PET-OMat-S (machine-learned potential) predicts that InPdAgLa in R3m, rhombohedral has a formation energy from the elements of -0.55 eV atom⁻¹. LDA gives ordered Mg0.5Zn0.5Te in P-4m2, tetragonal (+1.5% biaxial strain in (100), no Poisson relaxation) a calculated smallest valence-to-conduction band gap at the same k-point of 1.409 eV. PBEsol predicts that NbZrAs in I4/mmm, tetragonal (with the lattice vectors of ZrNbSb) has a density of states N(E) averaged over approximately EF ± 0.2 eV of 0.578 states/eV per atom. r2SCAN predicts that lanthanum tungsten nitride (LaWN3) in Pmc2_1, orthorhombic (with the lattice vectors of YWN3) has a calculated smallest valence-to-conduction band gap at the same k-point of 2.079 eV. Experiment gives unstrained LaWN3 (R3c) a smallest direct gap of 2.2 eV (powder).